DFT results

Calculations on GeHf$_2$O$_6$ (C222, No. 21) with MACE-MPA-0+D3(BJ) (machine-learned potential) yield a volume of 21.9 Å^3/atom.

With MACE-MPA-0 (machine-learned potential), we obtain for GaHgSe$_2$ (I-42m, No. 121) a volume of 26.9 Å^3/atom.

With r2SCAN, we obtain for AlB$_2$PAs$_2$ (P3m1, No. 156) a volume of 15.9 Å^3/atom.

With PBEsol, we obtain for In$_6$P$_3$As$_2$Sb (P-4m2, No. 115) (under uniaxial strain of -2.4% in the [110] direction) a volume of 27.6 Å^3/atom.

Calculations on β-quartz silicon dioxide (-0.8% biaxial strain parallel to (10-10)) with PBE yield a volume of 13.9 Å^3/atom. Measurements on unstrained SiO2 (P6222) find a volume of 13.23 Å³/atom (diffraction).

With PET-OMAD-S (machine-learned potential), we obtain for InBiS$_2$Te (Imm2, No. 44) a volume of 32.7 Å^3/atom.

Calculations on Janus SnSSe (P3m1) with MACE-MPA-0+D3(BJ) (machine-learned potential) yield a volume of 24.0 Å^3/atom.

Calculations on TaWC2 (Pmm2) (+2% biaxial strain in the (001) plane) with r2SCAN yield a volume of 11.3 Å^3/atom.

With PBE, we obtain for PdSr$_2$TeO$_6$ (I4/m, No. 87) a volume of 14.1 Å^3/atom.

With PBE+D3(BJ), we obtain for Al2BiBr (aluminum bismuth bromide) (Cm, monoclinic) a volume of 28.2 Å^3/atom.

Calculations on ordered AlP$_{0.8}$As$_{0.2}$ (I-4, No. 82) with r2SCAN yield a volume of 21.0 Å^3/atom.

Calculations on ordered Mg$_{0.25}$Cd$_{0.25}$Zn$_{0.5}$O (Pm, No. 6) (+1% biaxial strain parallel to (100)) with PET-OMat-S (machine-learned potential) yield a volume of 13.4 Å^3/atom.